PbF<sub>4</sub> (I4/mmm) by r²SCAN, of the electrons alone, at long wavelengths → refractive index 1.663, birefringence magnitude 0.021
ScNbNi<sub>3</sub>Pt<sub>3</sub> (P6<sub>3</sub>/mmc) by DFT-r2SCAN → net magnetization 0.00 Bohr magnetons per atom
PbBrCl (Pnma) by r²SCAN+rVV10 → mass per unit volume 6.58 g/cm^3, decomposition energy ΔE<sub>d</sub> (compound minus competing phases) -18 meV atom⁻¹, E<sub>coh</sub> per atom 3.24 eV per atom
K3IF2 (P-3m1) by DFT-r2SCAN → formation enthalpy -2.41 eV per atom
K<sub>2</sub>Li<sub>12</sub>S<sub>7</sub> (P-6) by DFT-r2SCAN → formation enthalpy -1.46 eV per atom
Li<sub>3</sub>Br<sub>2</sub>Cl (P-3m1) by DFT-r2SCAN → mass per unit volume 3.10 g/cm^3, decomposition energy ΔE<sub>d</sub> (compound minus competing phases) 14 meV atom⁻¹, E<sub>coh</sub> per atom 3.29 eV per atom
Hf<sub>2</sub>Nb<sub>3</sub> (R-3m), wavelength: 633, thickness: 10 by DFT-PBE → CIELAB chroma 1, solar absorption efficiency of a flat surface 32 %, light transmittance τ<sub>v</sub> for a 10-nm-thick layer 27 %, spectral width of the hyperbolic region 0.00 eV
Ba<sub>2</sub>PtH<sub>2</sub>S (P-6m2) by DFT-r2SCAN → theoretical smallest direct gap 2.30 eV
LuThO<sub>3</sub>I (P4/nmm) by DFT-HSE06 → theoretical band gap 4.30 eV
CsNa<sub>2</sub>Cu<sub>3</sub>As<sub>2</sub> (R-3m) by r²SCAN+rVV10 with independent particles and HSE06's gap → ε<sub>∞</sub> (IPA) 9.39, difference in optical absorption threshold between polarizations 1.11 eV, theoretical maximum solar cell efficiency for a film 500 nm thick 31.3 %, linear absorption coefficient at a wavelength of 589 nm 30.88 per μm
RuAsP (Pmn21) by DFT-HSE06 → theoretical smallest direct gap 1.53 eV
beta-AgBiSe<sub>2</sub> by DFT-HSE06 → theoretical band gap 0.72 eV; vs expt.: AgBiSe2 (P-3m1): band gap 0.6 eV (at an unstated temperature)
L21 Cu<sub>2</sub>TiAl by DFT-r2SCAN → transport spin polarization (negative if minority spins dominate) 0.0 %, minimum directional plasma frequency 4.88 eV, maximum directional plasma frequency ω<sub>p</sub>,max 4.88 eV, resistivity × mean free path (ρλ) 11.5 10⁻¹⁶ Ω m², product of bulk resistivity and mean free path along the most favourable axis 11.5 10⁻¹⁶ Ω m², worst-axis ρλ product 11.5 10⁻¹⁶ Ω m²
AgRhF<sub>4</sub> (P2/m) by DFT-r2SCAN → formation enthalpy -1.56 eV per atom
InTe (Fm-3m) by DFT-r2SCAN → volume 30.2 Å³ per atom; vs expt.: volume 29.22 Å³/atom (diffraction)
Tl2ThSn2Te5 (C2/m) by r²SCAN+rVV10 → theoretical band gap 0.82 eV